First-principles data

DFT (PBEsol) gives TaNbC2 (space group P4/nmm) a magnetic moment of 0.00 μB/atom.
r2SCAN meta-GGA predicts that TiRu4Ga3 (space group I4/mmm) has a compression modulus of 230 GPa.
r2SCAN meta-GGA predicts that Zr3Ni12In (space group P-4m2) (remark: the magnetic order is undecided) has a largest local moment of 0.11 μ_B, a magnetization of 0.04 T, an abs(P(EF)) of 9 % and an energy gain of the FM state over the most stable alternative spin configuration of 0.0 meV per magnetic atom.
HSE06 hybrid DFT gives KLaCuWO6 (space group P2_1/m) a mean atomic volume of 13.4 Å³/atom.
r2SCAN meta-GGA predicts that the GaZr4Sn3Te4 (001) surface (space group P-42m) (slab: large) has a ΔE_F* (r2SCAN) of -0.89 eV.
r2SCAN meta-GGA gives Hf5Ge2Si3O20 (space group I-4) an elastic shear modulus of 105 GPa and a tensile modulus of 274 GPa.
derived from HSE06, and from the study of doping limits (r²SCAN+rVV10, against HSE06's band edges) gives Li12HgCd5S12 (space group P-42m) an energy span from the hole-doping limit to the electron-doping limit of 0.72 eV.
r²SCAN+rVV10 predicts that the (0001) surface of CsTiReN4 (space group R-3m) has a surface energy of 0.20 J/m^2.
In experiments on YN (Fm-3m), the smallest direct gap is 1.45 eV (powder, optical absorption edge) and the band gap is 1.5 eV. HSE06 hybrid DFT predicts that rock-salt yttrium nitride (space group Fm-3m) has a calculated minimum direct band gap of 1.56 eV and a calculated band gap with SOC of 1.07 eV.
a learned potential, on slabs that it relaxed and DFT didn't predicts that La4O (space group P3m1) (face: (0 0 1)) has an area-weighted surface energy of the Wulff shape (MLIP-relaxed slabs, no DFT relaxation) of 0.94 J/m^2, a percentage area of the dominant form in the equilibrium habit, from slabs optimised with a machine-learned interatomic potential and not DFT of 28 %, a flatness of the equilibrium crystal shape from slabs relaxed with a machine-learning potential rather than DFT of 1.01, an equilibrium morphology elongation (slabs optimised with an ML potential, not with DFT) of 1, an ECS sphericity from MLFF-relaxed slabs without DFT relaxation of 0.95 and an area fraction of {001} facets in the Wulff shape (MLIP-relaxed slabs, no DFT relaxation) of 13 %.
r²SCAN with spin-orbit coupling predicts that Cs8TaNbAs2S6 (space group P1) has a valence-band-edge spin splitting calculated with r²SCAN of 71 meV, a CBM spin splitting (r2SCAN) of 0.000 meV, a r²SCAN linear spin-splitting constant α_CBM of 0.05 eV Å, a relative weight of the Rashba component in the r2SCAN conduction-band-edge spin texture of 45 % and a fraction of the CBM spin texture along a single axis (r2SCAN) of 82 %.
r²SCAN+rVV10 gives K2HgCd2Te4 (space group C2/c) a mean atomic volume of 34.9 Å³/atom.
r²SCANh predicts that RaHfN2 (space group Pna2_1) has a calculated minimum direct band gap of 2.61 eV, a mass per unit volume of 8.71 g cm⁻³ and a formation energy ΔEcp relative to the most competing phases of 35 meV/atom.
When SnGe7 (alloy, Fd-3m) is measured, the band gap is 0.44 eV (film, 295 K, micro-photoluminescence peak of the direct band-edge emission) and the band gap is 0.49 eV (film, 4 K, photoluminescence peak). HSE06 hybrid DFT gives SnGe7 (space group P6_3mc) a calculated minimum direct band gap of 0.11 eV and a calculated band gap with SOC of 0.00 eV.
r²SCAN+rVV10 gives CuAl4Ge4P7 (space group F-43m) an E_form of -0.33 eV/atom.
r2SCAN meta-GGA predicts that BiSiAsO5 (space group Cc) has a mean atomic volume of 14.0 Å³/atom.
r2SCAN meta-GGA gives SbB3O6 (space group R3) a mass per unit volume of 3.44 g cm⁻³, a formation energy ΔEcp relative to the most competing phases of 20 meV/atom and a cohesive energy per atom of 6.08 eV/atom.
r²SCAN+U+rVV10 gives Cu2Si2O5 (space group P1) a compression modulus of 35 GPa.
r2SCAN meta-GGA gives a neutral vacant oxygen site (VO) in GaRh2O6 (space group P4_2/mnm) (O-rich chemical potentials) an energy of formation of 2.32 eV.
r2SCAN meta-GGA gives NaHf2B5 (space group R-3m) a mass per unit volume of 7.88 g cm⁻³, a formation energy ΔEcp relative to the most competing phases of 60 meV/atom, a cohesive energy per atom of 6.36 eV/atom and a DOS at the Fermi level of 0.16 per eV per atom.
DD-RSH-CAM with spin-orbit coupling gives Rb3NbTeS3 (space group F-43m) a calculated bandgap difference (lowest direct − fundamental, DD-RSH-CAM) of 0.00 eV.
r2SCAN meta-GGA gives the silver bifluoride (20-21) surface (space group P-6m2) a surface energy of 0.27 J/m^2.
r2SCAN meta-GGA predicts that the TiCuAg2 (001) surface (space group P4/nmm) has a WF of 4.00 eV.
r2SCAN meta-GGA predicts that the (0001) surface of V3GaSi5 (space group P3121) has a WF of 4.16 eV.